Simulation summary

formula & symmetry & system & functional & remark & result & lab value \\
\hline
BaCa$_2$FeO$_5$ & No. 71 & - & DFT (PBEsol) & doubtful: the k-mesh, or the interpolation on it, may be too coarse & largest spin moment on one atom 2.232 μB & - \\
elpasolite cesium sodium iron chloride & - & - & PBEsol+SOC & - & largest spin moment on one atom 3.865 μB; largest orbital moment on one atom, in size 0.034 μB & ordered moment 3.4 μB (for Fe, 1.5 K, neutron powder diffraction) \\
CdMn$_2$SnO$_6$ & No. 146 & - & DFT (PBEsol) & - & largest spin moment on one atom 3.808 μB & - \\
M'-gadolinium tantalate & - & - & rev-vdW-DF2+U & - & largest spin moment on one atom 6.842 μB & - \\
NiZrO$_3$ & No. 148 & (10$\bar{1}$0) in-plane biaxial strain of +1.5%, no out-of-plane cell relaxation & r2SCAN+rVV10 & - & largest spin moment on one atom 1.693 μB; energy relative to the unstrained cell 5.876 meV/atom; mean in-plane stress, positive in tension 5.398 GPa & - \\
Cu$_2$NiI$_4$ & No. 121 & - & hybrid DFT (HSE06) & - & largest spin moment on one atom 1.448 μB & - \\
SrCuCl$_4$ & No. 140 & - & TASK & not the ground state & largest spin moment on one atom 0.570 μB & - \\
Ca$_4$ZnCuO$_6$ & No. 12 & - & hybrid DFT (HSE06) & - & largest spin moment on one atom 0.625 μB & - \\
CaMnF6 & R-3 & -3% uniaxial strain along [0001] & hybrid DFT (HSE06) & - & largest spin moment on one atom 2.644 μB; energy relative to the unstrained cell 1.289 meV/atom; uniaxial stress, positive in tension -0.852 GPa & - \\
CoC2N2S2 & C2/m & at 0.5 GPa & PBE0 & doubtful: the run may have ended in a false, metastable or unconverged electronic or spin state & largest spin moment on one atom 0.898 μB & CoC2N2S2 (C2/m) at ambient pressure: ordered moment 3.018 μB (for Co, 1.5 K, powder neutron diffraction) \\
gadolinium oxychloride & No. 129 & - & TASK & - & largest spin moment on one atom 6.757 μB & - \\
copper metasilicate & No. 51 & biaxially strained by -0.5% in the (001) plane & RS-DDH & not the ground state & largest spin moment on one atom 0.779 μB & - \\
silver iron sulfide & No. 82 & - & DFT (LDA) & - & largest spin moment on one atom 3.144 μB & - \\
MnZnSe$_2$ & No. 166 & - & hybrid DFT (HSE06) & not the ground state & largest spin moment on one atom 4.629 μB & - \\
Cu$_2$InSbO$_6$ & No. 146 & - & DFT (r2SCAN) & - & largest spin moment on one atom 0.729 μB & - \\
wolframite-type nickel tungstate & - & biaxially strained by -0.75% in the (010) plane & DFT (r2SCAN) & not the ground state & largest spin moment on one atom 1.672 μB; energy relative to the unstrained cell 1.119 meV/atom; mean in-plane stress, positive in tension -2.271 GPa & unstrained NiWO4 (P2/c): ordered moment 2.25 μB (single crystal, for Ni, single-crystal neutron diffraction) \\
Mg$_2$Sc$_2$MoWO$_8$ & No. 12 & - & DFT (LDA) & not the ground state & largest spin moment on one atom 0.000 μB & - \\
MnC2N2SeS & Cm & - & optB86b-vdW & not the ground state & largest spin moment on one atom 4.297 μB & - \\
LiYNiSi & No. 216 & cell parameters taken from LiYPdSi & DFT (PBEsol) & - & largest spin moment on one atom 0.000 μB & - \\
Rb$_2$NiO$_2$ & No. 139 & - & r2SCAN50 & - & largest spin moment on one atom 1.686 μB & - \\
spinel nickel germanate & - & biaxially strained by -1% in the (001) plane & PBEsol0 & - & largest spin moment on one atom 1.721 μB; energy relative to the unstrained cell 2.142 meV/atom; mean in-plane stress, positive in tension -3.602 GPa & unstrained Ni2GeO4 (cubic, Fd-3m): ordered moment 2.2 μB (for Ni, 4.2 K) \\
Sr$_2$MnSnO$_6$ & No. 87 & (001) in-plane biaxial strain of +2.4%, no out-of-plane cell relaxation & AK13 & - & largest spin moment on one atom 2.959 μB & - \\
NaMgCuF$_6$ & No. 149 & - & SCAN & - & largest spin moment on one atom 1.202 μB & - \\
CaVZnF$_6$ & No. 149 & - & DFT (PBEsol) & - & largest spin moment on one atom 2.356 μB & - \\